DFT results

Task: estimate the PET-OMAD-S (machine-learned potential) result for ullmannite-type PdSbS (P213).
Answer: incompressibility 98 GPa

Q: What does PET-OMAD-S (machine-learned potential) give for D022 TiAl3?
A: The incompressibility is 100 GPa.
As measured, it has a bulk modulus of 97 GPa (ultrasonic pulse echo).

Task: estimate the PET-OMAD-S (machine-learned potential) result for CuAl2 (Cmcm).
Answer: incompressibility 97 GPa
Experiment gives CuAl2 (I4/mcm) a bulk modulus of 117 GPa (powder, equation of state fit).

Q: What does DFT (PBEsol) give for TaNbC2 (P-6m2)?
A: The incompressibility is 261 GPa.

Q: What does DFT (PBEsol) give for hexagonal YHg2 (P6/mmm, no. 191)?
A: The incompressibility is 77 GPa.

Q: What does DFT (PBEsol) give for rock salt BaTe (Fm-3m, no. 225) (uniaxial strain ε = -0.75% along [110])?
A: The incompressibility is 33 GPa.
Measurements on unstrained BaTe (Fm-3m) find a bulk modulus of 34.1 GPa (298 K, isothermal).

Q: What does DFT-LDA give for B1 LiCl?
A: The incompressibility is 41 GPa.
Experimentally, it has a bulk modulus of 29.8 GPa (rocksalt, 293 K).

Task: estimate the DFT (PBEsol) result for TaWMo2 (Fm-3m).
Answer: incompressibility 276 GPa

Q: What does DFT (PBEsol) give for zinc blende ZnSe (-2% biaxial strain parallel to (001))?
A: The incompressibility is 71 GPa.
Experiment gives unstrained ZnSe (F-43m) a bulk modulus of 61.8 GPa.

Q: What does PBE+D3(BJ) give for trigonal H2CdO2 (P-3m1, no. 164) (-1.6% biaxial strain parallel to (0001))?
A: The incompressibility is 51 GPa.
Measurements on unstrained H2CdO2 (P-3m1) find a bulk modulus of 37.6 GPa (powder, 300 K, X-ray diffraction in a diamond anvil cell).

Task: estimate the DFT (PBEsol) result for beta-SiC (at a pressure of 20 GPa).
Answer: incompressibility 295 GPa
Experimentally, SiC (β, F-43m) at ambient pressure has a bulk modulus of 220 GPa.

Task: estimate the PET-OMat-S (machine-learned potential) result for trigonal AgCuRu (P3m1, no. 156).
Answer: incompressibility 162 GPa